{"formula": "LiNiSbO4", "sg": "P4122", "xc": "r2SCAN+U", "energy of formation [eV per atom]": -1.75}
{"formula": "hexagonal Nb3AsSe3", "sg": "#176", "xc": "r²SCAN", "energy of formation [eV per atom]": -0.96}
{"formula": "orthorhombic Sc5Re2C7", "sg": "#65", "xc": "r²SCAN", "energy of formation [eV per atom]": -0.61}
{"formula": "monoclinic In3Sn", "sg": "#12", "xc": "r2SCAN+rVV10", "energy of formation [eV per atom]": 0.04}
{"formula": "LaPtAl4", "sg": "Cmcm", "xc": "r²SCAN", "energy of formation [eV per atom]": -0.79}
{"formula": "hexagonal BaAl2O4", "sg": "#182", "xc": "r2SCAN0", "energy of formation [eV per atom]": -3.38, "measured": "BaAl2O4 (P63): formation enthalpy -2324 kJ/mol (298 K, Kubaschewski's thermochemical tables)"}
{"formula": "orthorhombic Ho2Co2Ga", "sg": "#71", "xc": "r²SCAN", "energy of formation [eV per atom]": -0.36}
{"formula": "Co8GaB15O32", "sg": "P1", "xc": "r2SCAN+U", "energy of formation [eV per atom]": -2.22}
{"formula": "orthorhombic CaSi", "sg": "#62", "case": "without spin polarization", "xc": "r²SCAN", "energy of formation [eV per atom]": -0.60, "measured": "CaSi (Cmcm): formation enthalpy -99.21 kJ/mol (powder, 298 K, Knudsen effusion mass spectrometry and microbalance)"}
{"formula": "cubic BiCoS", "sg": "#198", "xc": "r2SCAN+rVV10", "energy of formation [eV per atom]": -0.23}
{"formula": "tetragonal Mo20B11Cl", "sg": "#89", "case": "without spin polarization", "xc": "r²SCAN", "energy of formation [eV per atom]": -0.23}
{"formula": "Sc2Ge3O9", "sg": "P63/mcm", "xc": "r²SCAN", "energy of formation [eV per atom]": -2.39}
{"formula": "perovskite CdVO3", "xc": "r2SCAN+U", "energy of formation [eV per atom]": -2.02}
{"formula": "orthorhombic Ba2Mg5Pb3", "sg": "#72", "xc": "r²SCAN", "energy of formation [eV per atom]": -0.41}
{"formula": "trigonal La3Te2S", "sg": "#164", "xc": "r²SCAN", "energy of formation [eV per atom]": -2.01}
{"formula": "cubic HfZr3O", "sg": "#221", "xc": "r²SCAN", "energy of formation [eV per atom]": -1.19}
{"formula": "tetragonal GdTl", "sg": "#123", "xc": "r²SCAN", "energy of formation [eV per atom]": -0.48}
{"formula": "monoclinic KTaSBr4", "sg": "#5", "xc": "HSE06+D3", "energy of formation [eV per atom]": -1.24}
{"formula": "tetragonal Be15InGe16P32", "sg": "#81", "xc": "HSE06", "energy of formation [eV per atom]": -0.31}
{"formula": "orthorhombic K2PbO3", "sg": "#36", "xc": "r²SCAN", "energy of formation [eV per atom]": -1.37}
{"formula": "rhombohedral La3N2", "sg": "#166", "xc": "r²SCAN", "energy of formation [eV per atom]": -1.24}
{"formula": "LiAl5", "sg": "P6/mmm", "xc": "r2SCAN+rVV10", "energy of formation [eV per atom]": 0.10}
{"formula": "tetragonal CaAu12", "sg": "#139", "xc": "r²SCAN", "energy of formation [eV per atom]": -0.18}
{"formula": "monoclinic SrZr(AsO4)2", "sg": "#12", "case": "without spin polarization", "xc": "r2SCANh", "energy of formation [eV per atom]": -2.39}